First-principles data

At the r2SCAN+rVV10 level, Hf4RhCu (Cmmm) shows a net moment of 0.00 μB/atom. At the r2SCANh level, Pb$_{8}$Zr$_{7}$SnO$_{24}$ (Pm$\bar{3}$m, cubic) shows a net moment of 0.00 μB/atom. According to DFT-r2SCAN, CuHgInTe$_{3}$ (I$\bar{4}$2d, tetragonal) has a net moment of 0.00 μB/atom. At the DFT-r2SCAN level, La$_{36}$TaW$_{5}$O$_{72}$ (P$\bar{1}$, triclinic) (remark: the magnetic order is undecided) shows a net moment of 0.01 μB/atom. According to r2SCAN+rVV10, Hf$_{2}$Zr$_{2}$O (P4/mmm, tetragonal) has a net moment of 0.00 μB/atom. According to DFT-PBEsol, LaY$_{3}$O$_{6}$ (Ia$\bar{3}$, cubic) has a net moment of 0.00 μB/atom. At the DFT-r2SCAN level, U$_{3}$Fe$_{2}$Ge$_{7}$ (Cmmm, orthorhombic) shows a net moment of 0.38 μB/atom. When it is measured, the net moment is 0.275 μB/atom (at 2 K, by magnetisation measurements, on a single crystal). At the DFT-r2SCAN level, Ag$_{18}$RuN$_{6}$Se$_{5}$O$_{18}$ (P3, trigonal) shows a net moment of 0.00 μB/atom. According to DFT-r2SCAN, Ba$_{3}$Cu$_{4}$As$_{4}$ (Immm, orthorhombic) has a net moment of 0.00 μB/atom. At the DFT-r2SCAN level, Ba2Mg17 (R-3m) shows a net moment of 0.00 μB/atom. At the r2SCAN0 level, Ba$_{16}$O$_{15}$Te (Im$\bar{3}$m, cubic) shows a net moment of 0.00 μB/atom. At the r2SCANh level, Hg$_{8}$Zn$_{7}$NiO$_{16}$ (C2/m, monoclinic) (remark: the magnetic order is undecided) shows a net moment of 0.06 μB/atom. At the DFT-r2SCAN level, Hf$_{4}$ZrN$_{5}$ (R$\bar{3}$m, rhombohedral) shows a net moment of 0.00 μB/atom. According to DFT-r2SCAN, strontium monoaluminate (P2$_{1}$, monoclinic) has a net moment of 0.00 μB/atom. At the DFT-r2SCAN level, Li$_{3}$V$_{6}$O$_{16}$ (Pm, monoclinic) (remark: the magnetic order is undecided) shows a net moment of 0.04 μB/atom. According to DFT-r2SCAN, SrLaNiO4 (I4mm) has a net moment of 0.00 μB/atom. At the r2SCAN+rVV10 level, BaPd$_{3}$Cu$_{2}$ (P6/mmm, hexagonal) shows a net moment of 0.00 μB/atom. According to DFT-r2SCAN, Hf$_{8}$N$_{7}$ (Fm$\bar{3}$m, cubic) has a net moment of 0.00 μB/atom. According to DFT-r2SCAN, Sr$_{8}$Ca$_{18}$HgO$_{27}$ (R$\bar{3}$m, rhombohedral) has a net moment of 0.00 μB/atom. At the DFT-r2SCAN level, BaGaSi (P$\bar{6}$m2, hexagonal) shows a net moment of 0.00 μB/atom. According to DFT-r2SCAN, Li3Ni4Si2 (P-3m1) has a net moment of 0.00 μB/atom. According to DFT-r2SCAN, La$_{2}$NiP (P2$_{1}$/m, monoclinic) has a net moment of 0.00 μB/atom. At the DFT-r2SCAN level, KZr$_{2}$(AsO$_{4}$)$_{3}$ (R$\bar{3}$c, rhombohedral) shows a net moment of 0.00 μB/atom. At the DFT-r2SCAN level, Mg$_{5}$Au$_{2}$Cd$_{4}$ (Pbam, orthorhombic) shows a net moment of 0.00 μB/atom. According to optB86b-vdW, Na$_{2}$Pb$_{3}$S$_{4}$ (C2/m, monoclinic) has a net moment of 0.00 μB/atom. At the r2SCAN+rVV10 level, K2UF6 (P-62m) shows a net moment of 0.00 μB/atom. According to r2SCAN+rVV10, Ba$_{2}$SnSb$_{3}$ (Pnma, orthorhombic) has a net moment of 0.00 μB/atom. According to optB86b-vdW, HgCd4S5 (R3m) has a net moment of 0.00 μB/atom. According to r2SCAN+U, strontium cobalt vanadate (I4$_{1}$/acd, tetragonal) has a net moment of 0.00 μB/atom. According to DFT-r2SCAN, LaGaSe$_{2}$ (Cmcm, orthorhombic) has a net moment of 0.00 μB/atom. According to DFT-r2SCAN, Rb2BaOsO6 (C2/m) has a net moment of 0.00 μB/atom. At the HSEsol level, ScAl$_{31}$Sb$_{16}$P$_{16}$ (C2, monoclinic) shows a net moment of 0.00 μB/atom.